DFT results

r²SCAN gives CsAsCl4 (Pbcm) a compression modulus of 8 GPa.

r2SCAN+U gives LiV<sub>3</sub>O<sub>3</sub>F<sub>7</sub> (P1) a compression modulus of 44 GPa.

r²SCAN predicts that Rb<sub>2</sub>K<sub>5</sub>O<sub>2</sub>Br<sub>3</sub> (I4/mmm) has a compression modulus of 19 GPa.

r2SCAN+U gives CaNi<sub>2</sub>F<sub>6</sub> (P-31m) a compression modulus of 88 GPa.

r²SCAN gives wurtzite CuI (P63mc) a compression modulus of 43 GPa. In the lab, CuI (F-43m) shows a bulk modulus of 35.5 GPa.

r²SCAN predicts that Hf2ZnC (P63/mmc) has a compression modulus of 133 GPa.

r2SCAN+rVV10 gives KSrCl<sub>3</sub> (R-3) a compression modulus of 20 GPa.

r2SCAN+U predicts that Ca<sub>2</sub>MnF<sub>6</sub> (P-3m1) has a compression modulus of 97 GPa.

r²SCAN gives beta-GaAlO<sub>3</sub> a compression modulus of 193 GPa.

r2SCAN+U gives SrCu<sub>2</sub>O<sub>3</sub> (Cmmm) a compression modulus of 108 GPa.

r2SCAN+rVV10 gives ScPO4·2H2O (P21/c) a compression modulus of 56 GPa.

r²SCAN gives Ba<sub>2</sub>Ru<sub>2</sub>O<sub>7</sub> (Ima2) a compression modulus of 139 GPa.

r2SCAN+rVV10 gives half-Heusler ScPdSb (F-43m) a compression modulus of 113 GPa.

r²SCAN gives titanium (Ti) (P6/mmm) (spin polarization neglected) a compression modulus of 119 GPa. Experimentally, Ti (P6/mmm) has a bulk modulus of 107 GPa (equation of state from high pressure-temperature diffraction).

r²SCAN predicts that potassium metaantimonate (KSbO<sub>3</sub>) (R-3) has a compression modulus of 77 GPa.

r2SCAN+rVV10 predicts that zinc telluride (ZnTe) (F-43m) has a compression modulus of 52 GPa. Measurements on it find a bulk modulus of 51 GPa (cubic ZnS type, mean cation polyhedral modulus, equals crystal's by symmetry).

r2SCAN+rVV10 gives Ca4Sb2Te (I-42d) a compression modulus of 42 GPa.

r²SCAN gives Pr<sub>2</sub>Mo<sub>4</sub>O<sub>15</sub> (P-1) a compression modulus of 54 GPa.

r²SCAN predicts that Sr4Al6O12S (I-43m) has a compression modulus of 89 GPa.

r²SCAN predicts that GdCoRuGe2 (I-4m2) has a compression modulus of 139 GPa.

r²SCAN predicts that LuTi2N (Cmmm) has a compression modulus of 119 GPa.

r²SCAN predicts that Ti3Pd2 (P4/mmm) has a compression modulus of 152 GPa.

r²SCAN gives Ho4BS3 (Cmmm) a compression modulus of 96 GPa.

r²SCAN gives BaY2Si2O7F2 (P-1) a compression modulus of 94 GPa.